Crystal	Space group	Case	Functional	Remark	Result	expt.
HfNa₂Rb₂S₄	C222	-	r²SCAN	-	electron band mass 0.53 m_0	-
Al₂Ga₄N₄SbP	Cm	(100) in-plane biaxial strain of +3%, no out-of-plane cell relaxation	r2SCAN+SOC	-	near-Fermi-level density of states (DOS, window half-width ≈ 0.4 eV) 0.081 states/eV per atom; E(ε) − E(0) 25.50 meV/atom; average in-plane stress (tensile positive) 8.670 GPa	-
ordered AgTe₀.₅S₁.₅	Cc	-	GGA-PBEsol	doubtful	static dielectric constant ε0 18.0	-
Cu₂YSi	P6₃/mmc	-	r2SCAN+SOC	-	atomic volume 16.5 Å3/atom	-
ordered Ga₀.₇₅Al₀.₂₅P₀.₇₅As₀.₂₅	Amm2	-	r2SCAN+D3(BJ)	-	atomic volume 20.6 Å3/atom	-
AlVNb₆	Cmmm	-	AM05	-	atomic volume 16.6 Å3/atom	-
HgSnCs₂Br₆	R3̄	-	MACE-MPA-0+D3(BJ) (machine-learned potential)	-	E_form -1.40 eV per atom	-
ordered Cs₀.₅Rb₀.₅Cd₀.₅Zn₀.₅F₃	F4̄3m	-	HSE	-	D_calc 5.225 g/cm3; average nearest-neighbor distance 2.288 Å; cell length a 8.656 Å; mean bond length at the Rb site for 12-fold coordination 3.062 Å; mean bond length at the Cs site for 12-fold coordination 3.062 Å	-
ordered InP₀.₆As₀.₄	Imm2	-	GGA-PBEsol	-	transverse sound velocity vt of the polycrystalline aggregate 2.419 km s⁻¹; Debye temperature ΘD from the average sound velocity 269.6 K	-
Mn₄FeGe₃	P4/mmm	-	HSEsol	-	net magnetic moment μ 2.35 μ_B/atom	Mn0.8Fe0.2Ge0.6 (alloy, P63/mcm): saturation moment per atom 1.312 μB (Sucksmith balance)
Zn₂ZrGe	P4/mmm	-	SCAN+rVV10	-	atomic volume 16.0 Å3/atom	-
Al₂Si₂O₇	C2/m	-	GGA-PBEsol	-	hole effective mass mh* harmonically averaged over directions 1.973 m_0; shear modulus (VRH average) 79.69 GPa; modulus of elasticity (Hill average) 211.0 GPa; VRH Poisson's ratio 0.324; longitudinal acoustic velocity (polycrystalline average) 9.449 km s⁻¹	-
AlAu₂	Fm3̄m	-	vdW-DF3-opt2	-	atomic volume 18.5 Å3/atom	-
PbCdSe₂	P4/mmm	-	rVV10	-	near-Fermi-level density of states (DOS, window half-width ≈ 0.2 eV) 0.194 states/eV per atom; average Fermi velocity 5.732 10⁵ m/s	-
ordered W₀.₅Mo₀.₅SiC₂	P3m1	-	r²SCAN	-	cell length a 3.101 Å; lattice parameter c 11.04 Å; D_calc 6.939 g/cm3; average nearest-neighbor distance 1.922 Å	-
KHg2GaSe4	I-4	-	r²SCAN	-	ω_max(Γ) of the simulation cell 225.4 1/cm	-